- Sr<sub>2</sub>PdLiAs<sub>2</sub> (space group #187), -1% [010] uniaxial strain: GGA-PBEsol atomic volume 22.9 Å³/atom
- SnGe<sub>3</sub>Se<sub>2</sub>Te<sub>2</sub> (space group #160), -2.25% [1-100] uniaxial strain: rev-vdW-DF2 atomic volume 26.3 Å³/atom
- Ru<sub>4</sub>Cu<sub>3</sub>Ag<sub>2</sub> (space group #44), at 2 GPa: r²SCAN atomic volume 13.6 Å³/atom
- Pt<sub>5</sub>Zn (space group #123): GGA-PBEsol atomic volume 14.7 Å³/atom
- Co<sub>5</sub>Al<sub>6</sub> (space group #71): PET-OMat-S (machine-learned potential) atomic volume 12.5 Å³/atom
- CaIn2Te4 (space group I422): r²SCAN atomic volume 34.7 Å³/atom
- HfMo<sub>2</sub>Se<sub>4</sub>Te<sub>2</sub> (space group #156): rev-vdW-DF2 atomic volume 24.0 Å³/atom
- ZnP<sub>2</sub> (space group #33), at 10 GPa: PET-MAD-S 1.6 (machine-learned potential) atomic volume 17.6 Å³/atom; vs experiment: ZnP2 (P41212) at ambient pressure: volume = 19.99 Å³/atom (diffraction)